DFT results

trigonal In₂AuCl₃ in P3̄m1, P = 3 GPa
functional: PET-OMat-S (machine-learned potential)
volume: 26.0 Å³/atom

cubic SnO₂ in Fd3̄m
functional: DFT-LDA
volume: 28.3 Å³/atom
lab value: SnO2 (P42/mnm): volume = 11.92 Å³/atom (diffraction)

orthorhombic TiRuO₄ in Pmn2₁, uniaxial strain ∥ [001]: -1.5%
functional: MACE-MPA-0 (machine-learned potential)
volume: 10.9 Å³/atom

TaSbSe5 in I4mm
functional: GGA-PBE
volume: 48.8 Å³/atom

hexagonal NaMg₁₄Ta in P6̄m2
functional: GGA-PBEsol
volume: 22.0 Å³/atom

monoclinic NiPS₃ in C2/m, -0.75% biaxial strain parallel to (001)
functional: rVV10
volume: 18.7 Å³/atom

monoclinic Ga₃AlP₃As in Cm, +3% biaxial strain parallel to (010)
functional: GFN1-xTB (tight binding)
volume: 23.4 Å³/atom

orthorhombic Ti₃VSi₂Ge₂ in Pmmm
functional: r²SCAN
volume: 14.8 Å³/atom

orthorhombic LiLa₄AuO₈ in Cmmm, uniaxial strain ∥ [001]: +4.5%
functional: PET-OMat-S (machine-learned potential)
volume: 15.4 Å³/atom
lab value: unstrained LiLa4AuO8 (Cmmm): volume = 14.80 Å³/atom (diffraction)

hexagonal LaAs in P6₃/mmc, NiAs-type starting geometry
functional: r²SCAN
volume: 30.7 Å³/atom
lab value: LaAs (Fm-3m): volume = 28.72 Å³/atom (diffraction)

Ge2BiSb3Te8 in Cm, +1.5% uniaxial strain along [010]
functional: SevenNet-l3i5 (machine-learned potential)
volume: 31.1 Å³/atom

monoclinic Na₃AlP₂ in C2/c, -3% biaxial strain parallel to (001)
functional: GGA-PBEsol
remark: doubtful: it relaxed to a cell whose proportions differ from the given one's by over 8%
volume: 21.3 Å³/atom
lab value: unstrained Na3AlP2 (Ibam): volume = 22.63 Å³/atom (diffraction)

trigonal YLuAl₂O₆ in P3̄m1, -2.4% biaxial strain parallel to (0001)
functional: GGA-PBEsol
volume: 11.1 Å³/atom

orthorhombic SiC in Pmma
functional: GFN1-xTB (tight binding)
volume: 11.6 Å³/atom
lab value: SiC (R3m): volume = 10.36 Å³/atom (diffraction)

tetragonal TaNbCo₆ in P4/mmm
functional: DFT-LDA
volume: 11.3 Å³/atom

WC in P63/mmc
functional: GGA-PBE
volume: 10.6 Å³/atom
lab value: WC (P-6m2): volume = 10.38 Å³/atom (diffraction)

LaAgOS in P3m1, +3.6% uniaxial strain along [1-100]
functional: GGA-PBE
volume: 22.7 Å³/atom
lab value: unstrained LaAgOS (P4/nmm): volume = 18.53 Å³/atom (diffraction)

orthorhombic SnGeO₄ in Cmmm, uniaxial strain ∥ [100]: +1.6%
functional: rev-vdW-DF2
volume: 11.4 Å³/atom

monoclinic GeSi₆C in Pm, +3% biaxial strain parallel to (010)
functional: GGA-PBEsol
volume: 18.3 Å³/atom

tetragonal Ba₂Pd₄PSi₃ in P4mm
functional: PET-OMat-S (machine-learned potential)
volume: 20.2 Å³/atom

orthorhombic-I HfO₂ in Pbca
functional: SevenNet-0 (machine-learned potential)
volume: 11.7 Å³/atom
lab value: volume = 11.04 Å³/atom (diffraction)

MoSi2-type Au₂Al
functional: PET-OMat-S (machine-learned potential)
volume: 16.7 Å³/atom

LiMg2Ag in Fm-3m
functional: GGA-PBEsol
volume: 17.9 Å³/atom

cubic Ni₂InSn in Fm3̄m, -2% biaxial strain parallel to (001)
functional: GGA-PBE
volume: 15.7 Å³/atom